Longitudinal speed of sound: calculated and measured

Ag (Fm-3m). In the lab it is 3.63 km/s (ultrasonic). Calculations give 3.574 km/s with DFT-PBE, 3.533 km/s with hybrid DFT (HSE06), 3.929 km/s with DFT-PBEsol, 3.18 km/s with LAK, 3.315 km/s with RPBE, 3.39 km/s with revPBE, 3.139 km/s with BLYP and 4.125 km/s with DFT (LDA).

berlinite (AlPO4) (P3121). In the lab it is 5.29 km/s (α-quartz type, 298 K, Hill average from single-crystal constants, ultrasonic pulse). Calculations give 5.45 km/s with DFT (r2SCAN).

zinc-blende CuBr. Measurements give 3.33 km/s (single crystal, low temperature, resonant Brillouin scattering). Calculations give 3.567 km/s with PET-MAD-S 1.6 (machine-learned potential), 3.662 km/s with DFT (LDA), 3.405 km/s with DFT-PBE, 3.475 km/s with AM05, 3.225 km/s with PBE+U, 3.657 km/s with LDA+U, 3.502 km/s with rSCAN and 3.457 km/s with PET-OMat-S (machine-learned potential).

orthorhombic BaSi2 (Pnma). In the lab it is 4.1 km/s (measured sound velocity). Calculations give 4.11 km/s with DFT (r2SCAN) and 4.11 km/s with r²SCAN, from the elastic constants.

BN (F-43m). In the lab it is 16000 m/s, or 16 km/s (zinc blende, orientational average, inelastic X-ray scattering) and 16420 m/s, or 16.42 km/s (zinc blende, average calculated from measured elastic moduli). Calculations give 15.94 km/s with DFT-PBE, 15.97 km/s with rev-vdW-DF2, 16.15 km/s with DFT (LDA), 15.76 km/s with GFN1-xTB (tight binding), 15.2 km/s with PET-OMAD-S (machine-learned potential), 16.29 km/s with DFT (r2SCAN), 16.32 km/s with r²SCAN+rVV10 and 16.1 km/s with PBEsol+D3(BJ).

Se (P3121). In the lab it is 3350 m/s, or 3.35 km/s (293 K). Calculations give 3.282 km/s with PBE+D4, 2.94 km/s with PET-OMat-S+D3(BJ) (machine-learned potential), 3.183 km/s with DFT-PBEsol, 2.985 km/s with PBE+D3, 3.583 km/s with DFT (LDA) and 2.483 km/s with AM05.

3C-GaP. Measurements give 6.32 km/s (298 K), 6.3 km/s and 6.33 km/s. Calculations give 5.99 km/s with optB88-vdW, 5.97 km/s with BEEF-vdW, 6.362 km/s with DFT (r2SCAN), 6.119 km/s with DFT-PBEsol, 6.24 km/s with DFT (LDA), 5.822 km/s with PET-OMAD-S+D3(BJ) (machine-learned potential), 6.03 km/s with optB86b-vdW and 6.01 km/s with DFT-PBE.

tetragonal V5Si3. Measurements give 7.82 km/s (by ultrasonic measurement) and 7.818 km/s (ultrasonic). Calculations give 8.291 km/s with DFT-PBEsol and 8.35 km/s with DFT (r2SCAN).

YbAl3 (Pm-3m). Experiment gives 5.88 km/s (polycrystal, 295 K, resonant ultrasound spectroscopy). Calculations give 5.49 km/s with DFT (r2SCAN).

V (Im-3m). Experiment gives 6000 m/s, or 6 km/s (bcc), 6.027 km/s (298 K, quasi-isotropic) and 6.02 km/s (isotropic average of ultrasonic elastic constants of Katahara et al.). Calculations give 6.014 km/s with DFT (LDA), 6.05 km/s with DFT (r2SCAN), 6.06 km/s with DFT-PBE, 5.79 km/s with MS2, 5.71 km/s with vdW-DF2, 6.123 km/s with DFT-PBEsol, 5.96 km/s with optB86b-vdW and 6.09 km/s with OFR2.

cubic perovskite LiBaF3. In the lab it is 5.082 km/s (cubic, 293 K, Hill average of single-crystal elastic constants, ultrasonic pulse). Calculations give 4.986 km/s with PBE+D3, 5.25 km/s with DFT (r2SCAN), 5.151 km/s with DFT-PBEsol and 4.806 km/s with SevenNet-0+D3(BJ) (machine-learned potential).

3C-SiC (F-43m). Experiment gives 11.2 km/s (cubic). Calculations give 11.74 km/s with PET-OMAD-S (machine-learned potential), 12.09 km/s with AM05, 11.61 km/s with PET-MAD-S 1.6 (machine-learned potential), 12.07 km/s with DFT-PBE, 12.2 km/s with DFT (LDA), 12.1 km/s with DFT-PBEsol, 11.63 km/s with PET-MAD-S 1.6+D3(BJ) (machine-learned potential) and 12.15 km/s with PBEsol+D3.

magnetite (Fe3O4) (Fd-3m). Experiment gives 7.38 km/s (magnetite, isotropic polycrystalline average). Calculations give 6.81 km/s with BLYP, 6.71 km/s with vdW-DF2, 6.83 km/s with AM05, 6.34 km/s with DFT (LDA), 6.74 km/s with BEEF-vdW, 6.83 km/s with rVV10, 6.88 km/s with DFT-PBEsol and 6.82 km/s with DFT-PBE.

Li2SO4·H2O (P21). Measurements give 5.45 km/s (single crystal, thickness direction of transducer element). Calculations give 5.26 km/s with DFT (r2SCAN).

alpha-Bi. Experiment gives 2.18 km/s (polycrystal, 293 K). Calculations give 2.409 km/s with DFT-PBEsol, 2.3 km/s with PET-OMAD-S (machine-learned potential), 2.24 km/s with DFT (r2SCAN), 1.66 km/s with BLYP, 2.163 km/s with DFT-PBE, 2.6 km/s with DFT (LDA), 2.36 km/s with optB88-vdW and 2.12 km/s with BEEF-vdW.

beryl (Be3Al2Si6O18). Measurements give 10.308 km/s (beryl, single crystal, 298 K, sample of density 2.698 g/cm3, Hill average from single-crystal elastic constants, ultrasonic pulse) and 10.168 km/s (beryl, single crystal, 298 K, sample of density 2.724 g/cm3, Hill average from single-crystal elastic constants, ultrasonic pulse). Calculations give 10.5 km/s with DFT (r2SCAN).